We ran HSE06@PBE on AlInO3 (aluminum indium oxide) (R3c) and found that its calculated minimum vertical band gap is 4.032 eV.
We ran PBE on diamond-cubic germanium (Fd-3m) and found that its average volume per atom is 24.0 Å^3/atom. In the lab, it shows a volume of 22.63 Å³/atom (diffraction).
When a neutral bismuth antisite on the germanium site in a sheet of GeBi2Te4 (under +1% of biaxial strain in its plane, 28-atom cell, from the pure elements) is calculated with PBE (remark: doubtful: it includes the strain energy of another functional's geometry), the formation energy is 0.11 eV.
When a 2D form of ordered Sn0.5Ge0.5Sb2Te4 (C2/m) (1 layer) is calculated with LDA, the electron affinity χ is 4.43 eV.
We ran PBE+D3(BJ) on an ordered Ge0.5Si0.5O2(001) slab (P21/c) (4.7 Å film) and found that its electron affinity χ is 4.01 eV.
When a B1 lithium hydride(001) slab (22.1 Å film) is calculated with revPBE (remark: doubtful: it includes the strain energy of another functional's geometry), the surface energy per unit area is 0.21 J/m².
We ran r2SCAN on neutral lithium at an interstitial site in yttrium(III) oxide (Y2O3) (R-3c) (30-atom cell) and found that its total magnetic moment per cell is 1 Bohr magnetons and its largest atomic spin magnetic moment is 0.078 Bohr magnetons.
When Al4As3P (P-43m) is calculated with WC, the average volume per atom is 22.6 Å^3/atom.
We ran optB88-vdW on a niobium-on-tungsten substitution in C40 tungsten silicide (1 in 9) (remark: doubtful: it includes the strain energy of another functional's geometry) and found that its substitution energy E_sub is -1.07 eV.
When a scandium-on-titanium substitution in titanium monosilicide (TiSi) (Cmmm) (1 in 16) is calculated with PBE, the substitution energy E_sub is 0.27 eV.
When cesium hexachlororhenate(IV) (Cs2ReCl6) (Fm-3m) is calculated with PBEsol, the largest atomic spin magnetic moment is 2.129 Bohr magnetons.
We ran MACE-MPA-0+D3(BJ) (machine-learned potential) on a neutral selenium vacancy (site 4 of 4) in MoSSe (P3m1) (36-atom cell, from the pure elements) and found that its formation energy is 2.67 eV.